| formula | symmetry | system | theory | remark | result | measured |
|---|---|---|---|---|---|---|
| Zr2Mg3 | R-3m | - | DFT-r2SCAN | - | unit-cell parameter a 3.227 Å; lattice parameter c 38.82 Å; density 3.635 g/cc; average nearest-neighbor distance ⟨dNN⟩ 3.146 Å; shortest bond length from Mg to its first coordination sphere 3.190 Å; largest Mg–ligand distance in the first coordination shell 3.242 Å | - |
| Sn2Zr | Cmcm | - | DFT-r2SCAN | - | E_form -0.42 eV atom⁻¹ | - |
| Sn2AgIn2 | P-3m1 | - | DFT-HSE06 | - | E_form 0.11 eV atom⁻¹ | - |
| Ag2RhSc | I4/mmm | - | WC | - | DOS within ~0.2 eV of EF 0.376 states/eV per atom; ⟨vF⟩ 4.938 10⁵ m/s | - |
| AgCdGaTe3 | P1 | - | B3LYP | - | V/N 34.3 Å^3/atom | - |
| α-oxygen (O) | - | at 4.5 GPa | HSE06+D3 | - | min. optical phonon freq. at Γ (imag. as negative) 51.86 cm-1 | - |
| Mg3V2O8 (magnesium orthovanadate) | R-3m | - | revM11 | - | calculated energy band gap 10.90 eV | Mg3V2O8 (Cmce): optical gap 3.85 eV (fundamental absorption boundary, optical absorption) |
| AlCaF6 | Fm-3m | - | DFT (LDA) | - | V/N 15.6 Å^3/atom | - |
| Zr3C2N | P-3m1 | - | DFT-r2SCAN | without LO-TO splitting | ω_max(Γ) 628 cm-1 | - |
| Ag2MoWTa4 | Amm2 | using the Ta4WMoRu2 cell parameters | DFT-PBEsol | - | λep 0.618; mean free path of electrons at 300 K 3.415 nm | - |
| Co4Ni3Ge2 | P-3m1 | - | DFT-PBEsol | - | E_form -0.11 eV atom⁻¹ | - |
| ZnBeSe2 | R3m | +3% strain along [0001], no Poisson relaxation | LC-ωPBE | - | calculated min. direct gap 7.862 eV | - |
| Sn4Ni | I4/mmm | (001) biaxial strain, ε = -2.4% | optB88-vdW | doubtful | ΔE vs. the undeformed cell 13.18 meV/atom | - |
| Al2PtNb | P4/mmm | ε_[001] = +1.5%, uniaxial | WC | - | V/N 15.4 Å^3/atom | - |
| RuZrLiAs | F-43m | - | DFT-PBEsol | - | E_form -0.63 eV atom⁻¹ | - |
| BiSbIn2O6 | Pmn21 | ε_[001] = -1%, uniaxial | PET-OMat-S (machine-learned potential) | - | ΔE vs. the undeformed cell 0.505 meV/atom; uniaxial stress (tension positive) -1.208 GPa | - |
| γ-TaNO | - | (001) biaxial strain, ε = -1.6% | DFT-HSE06 | - | calculated energy band gap 3.43 eV | unstrained TaNO (C2/m): band gap 2.03 eV (powder, optical) |
| YC8 | P6/mmm | - | DFT-PBEsol | - | DOS within ~0.2 eV of EF 0.183 states/eV per atom; VRH shear modulus G 112.6 GPa; modulus of elasticity (Hill average) 283.1 GPa; C11 771.7 GPa; C12 118.5 GPa; C13 38.77 GPa | - |
| Sc2MgO | R-3m | - | vdW-DF | - | DOS within ~0.2 eV of EF 0.710 states/eV per atom; ⟨vF⟩ 2.574 10⁵ m/s | - |
| Sr4SeS5 | Cm | - | AM05 | doubtful: it includes the strain energy of another functional's geometry | E_form -1.53 eV atom⁻¹ | - |
| YLa2Ag | P4mm | using the MgLa2Y cell parameters | DFT-r2SCAN | - | product of resistivity and electron mean free path in the ab plane 11.48 10⁻¹⁶ Ω m²; c-axis resistivity–mean free path product 19.17 10⁻¹⁶ Ω m² | - |
| AlInN2 | P3m1 | - | OFR2 | - | V/N 13.0 Å^3/atom | - |
| W4Si7Ge | Imm2 | - | PET-OMAD-S (machine-learned potential) | - | VRH shear modulus G 165.1 GPa; modulus of elasticity (Hill average) 392.9 GPa; highest zone-center phonon frequency of the computed cell 418.9 cm-1; mixing enthalpy with respect to I4/mmm WSi2 and I4/mmm WGe2 8.609 meV/atom; Poisson's ratio (Voigt–Reuss–Hill average) 0.190; isotropic aggregate VP 6.489 km s⁻¹ | - |
| Co7Mn | P4/mmm | - | PBEsol+DMFT | - | calculated energy band gap 0.00 eV | - |